Calculations on Au2HgSiS2Se2 [C2] (on the lattice of Ag2HgSiS2Se2) with B3LYP+SOC yield a calculated electronic band gap of 2.33 eV. With DFT-PBEsol, we obtain for Hf₂ZnN (hafnium zinc nitride) [P6₃/mmc] a calculated electronic band gap of 0.00 eV. With hybrid DFT (HSE06), we obtain for YMoO₃ (yttrium molybdenum oxide) [Pnma] (uniaxial [001] strain of +1.2%) (remark: not the ground state) a calculated electronic band gap of 1.68 eV. With HISS, we obtain for BaScAs [P4/nmm] a calculated electronic band gap of 0.00 eV. With DFT (LDA), we obtain for Ba₄BiAs₃O₁₀ [P1] (in the Ba₄BiSb₃O₁₀ lattice) a calculated electronic band gap of 2.20 eV. Calculations on HgSb2Se2Cl2 [C2/m] (+2.4% biaxial strain in the (001) plane, other dimensions held) with Hartree-Fock yield a calculated electronic band gap of 5.58 eV. With RS-DDH+SOC, we obtain for BaSrCdBr₆ (barium strontium cadmium bromide) [Imm2] a calculated electronic band gap of 3.99 eV. With HSE12, we obtain for HfNi6Al [P-6m2] a calculated electronic band gap of 0.00 eV. Calculations on GeSiC2 [P-4m2] (at 5 GPa) with GLLB-SC yield a calculated electronic band gap of 2.56 eV. With AM05, we obtain for Ga₂Al₄N₅P [P3m1] (+0.75% (112̄0) biaxial strain) a calculated electronic band gap of 0.00 eV. Calculations on niobium monoxide [R3̄m] with vdW-DF2 yield a calculated electronic band gap of 0.00 eV. Measurements on NbO (Pm-3m) find a band gap of 0 eV (a metal, no gap). Calculations on the Nb-W compound Nb₂W [C2/m] with hybrid DFT (HSE06) yield a calculated electronic band gap of 0.00 eV.